Simulation summary

[r²SCAN] tetragonal indium(I) selenide (In2Se) (space group I4/mmm, #139) (remark: doubtful: it relaxed to a cell whose proportions differ from the given one's by over 8%): computed band gap = 0.00 eV
[PET-MAD-S 1.6 (machine-learned potential)] orthorhombic AgCu2Al (space group Imm2, #44): formation enthalpy = -0.07 eV atom⁻¹
[GGA-PBEsol] σ-Ta2Al, pressurized to 10 GPa: average DOS within approximately ±0.4 eV of the Fermi level = 0.596 states/eV per atom
[LDA] monoclinic Cu2PbO2 (space group C2/c, #15), (010) biaxial strain, ε = -2.25%: strain-induced change in total energy = 4.314 meV per atom, average in-plane stress (σ_xx + σ_yy)/2 (tensile > 0) = -2.233 GPa
[GGA-PBEsol] tetragonal ordered PbHf0.5Ti0.5O3 (space group P4mm, #99), ε_[001] = +0.5%, uniaxial: a-axis lattice constant = 5.623 Å, lattice parameter c = 4.209 Å, density = 9.192 g/cm3, average nearest-neighbor distance = 2.043 Å, minimum first-shell distance around Hf = 1.988 Å, longest Hf–neighbour distance in the first coordination sphere = 2.221 Å
[PW91] rhombohedral titanium (Ti) (space group R-3m, #166): V/N = 17.4 Å3/atom [expt.: Ti (P63/mmc): volume = 17.64 Å³/atom (diffraction)]
[r²SCAN] tetragonal KLaSn2O6 (space group P4/mmm, #123), (001) biaxial strain, ε = +2.4%: strain component in the direction normal to (001) = -1.333 %
[PET-OMat-S+D3(BJ) (machine-learned potential)] high tridymite (silicon dioxide), (0001) biaxial strain, ε = -1.2%: V/N = 16.9 Å3/atom [expt.: unstrained SiO2 (P63/mmc): volume = 15.23 Å³/atom (diffraction)]
[PET-MAD-S 1.6 (machine-learned potential)] trigonal YScAlN3 (space group P3m1, #156), (10-10) biaxial strain, ε = -0.8%: V/N = 11.2 Å3/atom
[GGA-PBE] MoTi4V2N7 (space group R3m), on the lattice of ZrTi4V2N7: average DOS within approximately ±0.4 eV of the Fermi level = 0.573 states/eV per atom
[LDA] ReSeTe (space group P-3m1) (remark: doubtful: it relaxed to a cell whose proportions differ from the given one's by over 8%): formation enthalpy = 0.05 eV atom⁻¹
[HSE06@PBE] PbZrO3 (space group P4mm), +2% biaxial strain in the (001) plane: computed band gap = 3.13 eV